N1 Ta2 [P-31m] was studied in r2SCAN meta-GGA, where its atomic volume equals 13 Å³ per atom.
B2 Fe1 Ho1 Mn2 [P6/mmm] was studied in r2SCAN meta-GGA, where its atomic volume equals 12 Å³ per atom.
Within r2SCAN meta-GGA, O5 Sn1 Sr4 [P-1] is found to have an atomic volume of 17 Å³ per atom.
Within r2SCAN meta-GGA, BiVO4 [Ama2] is found to have an atomic volume of 18 Å³ per atom. Experiment gives BiVO4 (Pbcn) a volume of 13.51 Å³/atom (diffraction).